Calculated properties

Experiment gives NiRh2Sn (Fm-3m) a saturation moment per atom of 0.15 μB (L2_1 Heusler, 4.2 K, in 66 kOe field). When Heusler NiRh2Sn is calculated with DFT (PBE), the net moment is 0.3 μB/atom.
We ran r2SCAN meta-GGA on Co4KSe4 [No. 139] and found that its density is 5.24 g/cm³, its cohesive energy is 3.75 eV/atom and its states at Fermi level is 0.33 per eV per atom.
In experiments on O3Ti2 (R-3c), the band gap is 0.2 eV (corundum, 298 K). When corundum-type O3Ti2 is calculated with HSE06 hybrid DFT, the band gap by HSE06 is 0.41 eV.
When orthorhombic MgN2Si [No. 33] is calculated with HSE06 hybrid DFT, the energy of formation is -1.3 eV/atom.
When Y3Fe2Al3O12 [Ia-3d] is calculated with r²SCAN+U, the volume is 11 Å³/atom.
We ran DFT (PBE) on CrF6MnTl [No. 216] and found that its volume is 15 Å³/atom.
We ran r²SCAN+U on La2NiO5Zn [No. 46] and found that its density is 6.50 g/cm³ and its energy above competing phases is 116 meV/atom.
As measured, BCeCo4 (P6/mmm) has a saturation moment per atom of 0.183 μB (BCeCo4 type). When BCeCo4 [No. 191] is calculated with DFT (PBE), the largest atomic moment is 1.45 μB, the magnetisation is 0.37 T and the size of the spin polarisation at Fermi level is 67 %.
When Tl2AgFeF6 [P4/m] is calculated with r²SCAN+U, the net moment is 0.0 μB/atom.
We ran r2SCAN meta-GGA on CaCuSr [No. 63] and found that its volume is 34 Å³/atom.
We ran r2SCAN meta-GGA on CoFeP2 [No. 14] and found that its energy of formation is -0.5 eV/atom.
When Ba2O6PaSc [No. 12] is calculated with r2SCAN meta-GGA, the net moment is 0.0 μB/atom.
When TiFe3Co4 [P4/mmm] is calculated with r2SCAN meta-GGA, the energy of formation is -0.2 eV/atom.
When EuO8P2Si [No. 147] is calculated with HSE06 hybrid DFT, the largest atomic moment is 6.89 μB, the magnetisation is 0.59 T and the lead of parallel spins over the best other order is 0.0 meV per magnetic atom.
When IPSr2 [No. 166] is calculated with HSEsol, the energy of formation is -1.6 eV/atom.
When MgO5V2 [No. 63] is calculated with the learned potential PET-OMATPES, at its own relaxed structure and not DFT's, the volume in a learned potential, at its own relaxed structure is 12.65 Å³ per atom, the formation energy in a learned potential, at its own relaxed structures is -2.680 eV per atom and the energy above rivals in a learned potential, at its own relaxed structures is 39 meV per atom.
When Re2Be3Si [P63/mmc] is calculated with r2SCAN meta-GGA, the density is 11.36 g/cm³, the cohesive energy is 5.44 eV/atom and the states at Fermi level is 0.455 per eV per atom.
When IrRhV2 [No. 47] is calculated with r2SCAN meta-GGA, the density is 12.20 g/cm³, the energy above competing phases is 2 meV/atom, the cohesive energy is 6.01 eV/atom and the states at Fermi level is 0.40 per eV per atom.
When In2Po2Te [Imm2] is calculated with a fit to the RPA's screening (on r²SCAN's bands), the inverse range of the screening is 1.11 Å⁻¹.
We ran HSE06 hybrid DFT on O4Ra2Si [No. 156] and found that its calculated least direct gap is 2.88 eV.
Experiment gives O7P2Ti (cubic, Pa-3) a density of 3.106 g/cm³ (x-ray data). When O7P2Ti [No. 148] is calculated with r²SCAN+rVV10, the density is 2.74 g/cm³, the energy above competing phases is 23 meV/atom and the cohesive energy is 5.90 eV/atom.
Experimentally, GaS (P63/mmc) has a formation enthalpy of -50 kcal/mol (298 K). When GaS [No. 12] is calculated with r²SCAN+D4, the energy of formation is -0.7 eV/atom.
When Bi2Th3 [No. 139] is calculated with r²SCAN+rVV10, the volume is 32 Å³/atom.
When PdPt2Y [No. 123] is calculated with r2SCAN meta-GGA, the net moment is 0.0 μB/atom.
When IO4PPb2 [No. 2] is calculated with the learned potential PET-MAD, at its own relaxed structure and not DFT's, the volume in a learned potential, at its own relaxed structure is 20.07 Å³ per atom, the formation energy in a learned potential, at its own relaxed structures is -1.835 eV per atom and the energy above rivals in a learned potential, at its own relaxed structures is 8 meV per atom.
When Ge5La3Pt2 [No. 63] is calculated with r2SCAN meta-GGA (remark: the magnetic order is undecided), the net moment is 0.0 μB/atom.
When Cr4MnGaSi2 [I4/mcm] is calculated with r2SCAN meta-GGA, the calculated band gap is 0.0 eV.
When AlGe2HO6 [No. 62] is calculated with r2SCAN meta-GGA, the net moment is 0.0 μB/atom.
When Ag5InTm2 [No. 166] (no spin) is calculated with DFT (PBE), the density is 10.01 g/cm³ and the states at Fermi level is 0.45 per eV per atom.
We ran DFT (PBE) on Cs2Te3Zr [No. 12] (no spin) and found that its volume is 52 Å³/atom.
In the lab, MoNi3 (Pmmn) shows a volume of 11.90 Å³/atom (diffraction). We ran DFT (PBE) on D022 MoNi3 [No. 139] and found that its volume is 12 Å³/atom.
We ran r2SCAN meta-GGA on Li2SrZnN2 [R-3m] and found that its energy of formation is -0.5 eV/atom.